Calculated properties

According to SevenNet-0 (machine-learned potential), tetragonal SrPbHf$_2$O$_6$ [P4/mmm] has a lowest q = 0 optical phonon frequency ν$_{opt}$ (minus sign if imaginary) of -96.40 cm^-1.
At the SCAN level, KHgCl3 [Pm-3m] shows a DOS within ~0.2 eV of E$_F$ of 0.058 states/eV per atom.
According to rMS-RPBEl, hexagonal NdPt$_2$Zn$_3$ [P6/mmm] has a net magnetization of 0.58 μ_B/atom.
At the TM level, monoclinic Li$_5$AgS$_4$ [C2/m] shows a calculated smallest direct gap of 0.942 eV.
At the DFT-LDA level, cubic AgBaCoH$_6$ [F$\bar{4}$3m] shows a calculated energy band gap of 1.96 eV.
At the HSEsol level, Zn3STe2 [C222] (-2.25% biaxial strain in the (001) plane) shows a calculated smallest direct gap of 1.113 eV.
At the HSE level, CoIn2SiO6 [R3] (on the lattice of CoIn2GeO6) shows a net magnetization of 0.30 μ_B/atom.
At the HSE06+D3 level, RuO4 [C2/c] (at 1 GPa) shows an average electron effective mass of 2.23 mₑ.
At the GGA-PBEsol level, rhombohedral ScNiCr$_2$O$_6$ [R3] (remark: not the ground state) shows a reflectivity R(λ = 589 nm) of 25.33 %, an index of refraction at 589 nm of 2.796, a k at 589 nm of 0.753, an index of refraction at 193 nm of 1.958 and a k at 193 nm of 1.374.
According to HSE, monoclinic Cr$_3$Al$_4$In$_4$ [Cm] (remark: not the ground state) has a net magnetization of 0.97 μ_B/atom.
At the r²SCAN level, tetragonal YIn$_2$As$_3$ [I4/mmm] shows a DOS within ~0.2 eV of E$_F$ of 0.364 states/eV per atom.
According to SevenNet-0 (machine-learned potential), hexagonal U$_2$Ru$_3$Al [P6$_3$/mmc] (remark: doubtful: it relaxed to a cell whose proportions differ from the given one's by over 8%) has a formation enthalpy of -0.38 eV per atom.
At the HSE level, orthorhombic AgAuGa$_2$S$_4$ [P222$_1$] shows a calculated smallest direct gap of 1.547 eV.
According to PET-OMAD-S (machine-learned potential), rhombohedral Si$_5$CSn$_4$ [R3m] ((11$\bar{2}$0) biaxial strain, ε = +0.5%) has a ΔE vs. the undeformed cell of 0.561 meV atom⁻¹ and a mean in-plane stress (negative in compression) of 0.736 GPa.
According to HSE, cubic Au$_2$CoSn [F$\bar{4}$3m] has a net magnetization of 0.46 μ_B/atom.
At the BEEF-vdW level, orthorhombic Cs$_3$AsO$_4$ [Imm2] shows a formation enthalpy of -1.72 eV per atom. Measurements on Cs3AsO4 (phase not stated) find a formation enthalpy of -1668.5 kJ/mol (298.15 K).
According to r²SCAN, Sn4CdTe5 [I4] has a DOS within ~0.2 eV of E$_F$ of 0.104 states/eV per atom.
At the PET-OMAD-S (machine-learned potential) level, rhombohedral In$_4$AlNSb$_4$ [R3m] shows a formation enthalpy of 0.06 eV per atom.
According to HSE, tetragonal TaP [I4$_1$md] (uniaxial [001] strain of -2%) has a calculated energy band gap of 0.00 eV. Experiment gives unstrained TaP (I41md) a band gap of 0 eV (metallic, no gap).
According to PET-OMat-S (machine-learned potential), orthorhombic Pd$_5$RhCo$_{10}$ [C222] (remark: without LO-TO splitting) has a highest Γ-point phonon frequency of 254 cm^-1.
According to rVV10, monoclinic C$_{20}$H$_{18}$ [C2] (P = 4.5 GPa) (remark: without LO-TO splitting) has a highest Γ-point phonon frequency of 3151 cm^-1.
At the MS-B86bl level, FeAg2Al3Ga3 [P-62m] (on the lattice of FeZn2Al3Ga3) shows a DOS within ~0.2 eV of E$_F$ of 0.601 states/eV per atom.
At the r2SCAN+D3(BJ) level, C26H26I2N2S3 [P-1] (remark: doubtful: it includes the strain energy of another functional's geometry) shows a formation enthalpy of -0.05 eV per atom.
At the AM05+SOC level, FePdNi [P-6m2] shows a DOS within ~0.2 eV of E$_F$ of 0.837 states/eV per atom, a maximum spin magnetic moment on a single atom of 2.872 Bohr magnetons and a maximum magnitude of the site-projected orbital moment of 0.064 Bohr magnetons.